compound & space group & system & method & remark & result & observed \\
\hline
Al6P5As & C222 & - & DFT-r2SCAN & - & harmonic mean of the directional hole effective masses 0.347 m0 & - \\
Ga4AlPAs4 & R3m & - & DFT-PBEsol & - & harmonic mean of the directional hole effective masses 0.125 m0 & - \\
In2GaAlS6 & R3 & - & DFT-PBEsol & - & harmonic mean of the directional hole effective masses 0.640 m0; modulus of rigidity (Hill average) 31.90 GPa; VRH Young's modulus 85.45 GPa; elastic stiffness coefficient c11 144.4 GPa; elastic stiffness coefficient c12 77.86 GPa & - \\
In3AlO6 & R3 & +1.6% (0001) biaxial strain & revPBE & - & harmonic mean of the directional hole effective masses 2.907 m0 & - \\
Ba2TiMnO6 & Fm-3m & - & PBE+U & not the ground state; doubtful & harmonic mean of the directional hole effective masses 1.075 m0 & - \\
ZrHf3O8 & P2/m & - & DFT-r2SCAN & - & harmonic mean of the directional hole effective masses 2.033 m0; modulus of rigidity (Hill average) 106.0 GPa; VRH Young's modulus 274.6 GPa; Poisson's ratio from the Hill-averaged bulk and shear moduli 0.295; polycrystalline longitudinal elastic wave velocity vl 6.644 km s⁻¹ & - \\
Zn2SSe & P3m1 & - & DFT-PBEsol & - & harmonic mean of the directional hole effective masses 0.320 m0 & - \\
GaAlP2 & Cm & - & vdW-DF-cx & - & harmonic mean of the directional hole effective masses 0.338 m0 & - \\
PbHg4S5 & Imm2 & - & PBE+D3 & - & harmonic mean of the directional hole effective masses 1.695 m0 & - \\
Tl3SbS3 & R3m & - & DFT-PBEsol & - & harmonic mean of the directional hole effective masses 0.336 m0 & hole mass 0.196 m_e (light holes, 10 K, from exciton line shapes in wavelength-modulated reflection) \\
BrF3 & Cmc21 & - & r²SCAN+rVV10 & doubtful: it relaxed to a cell whose proportions differ from the given one's by over 8% & harmonic mean of the directional hole effective masses 1.696 m0 & - \\
Sr2HfZrO6 & P21/c & +2.4% (001) biaxial strain & DFT-PBEsol & doubtful & harmonic mean of the directional hole effective masses 8.885 m0 & - \\
InGa4N5 & I-4 & - & DFT (LDA) & - & harmonic mean of the directional hole effective masses 0.306 m0 & - \\
Ga4TeSe3 & P3m1 & +1% (0001) biaxial strain & PBE+D3(BJ) & doubtful: the gap is so narrow that the bands may be inverted & harmonic mean of the directional hole effective masses 0.104 m0 & - \\
ZnAl2O4 spinel & Fd-3m & -1.5% biaxial strain in the (001) plane & DFT-PBE & doubtful & harmonic mean of the directional hole effective masses 0.897 m0 & - \\
AgH4YO4 & P2/m & - & DFT (LDA) & doubtful & harmonic mean of the directional hole effective masses 2.254 m0 & - \\